## HfSnS2Se2 [Cm], -1.5% uniaxial strain along [001]
r2SCAN+D3(BJ) results
volume per atom: 24.4 Å^3/atom

## Ti3Ag [Pm-3n]
LAK results
volume per atom: 17.5 Å^3/atom
lab value: Ti3Ag (P4/mmm): volume 17.31 Å³/atom (diffraction)

## TiSn2S5Se [P3m1]
r2SCAN+D3(BJ) results
volume per atom: 22.3 Å^3/atom

## Al4BNP4 [R3m]
PET-OMAD-S (machine-learned potential) results
volume per atom: 16.4 Å^3/atom